Computed values

Task: estimate the DFT (PBE) result for a two-dimensional structure of MoWSe2Te2 in Pmn2_1 (layer count 1) (remark: doubtful).
Answer: workfunction 4.44 eV

Task: estimate the PBE+D3(BJ) result for MnBi2Te4 in R-3m.
Answer: largest single-site spin moment (m_max) 4.171 μB
Experimentally, it has an ordered moment of 4.04 μB (for Mn, 10 K, neutron powder diffraction).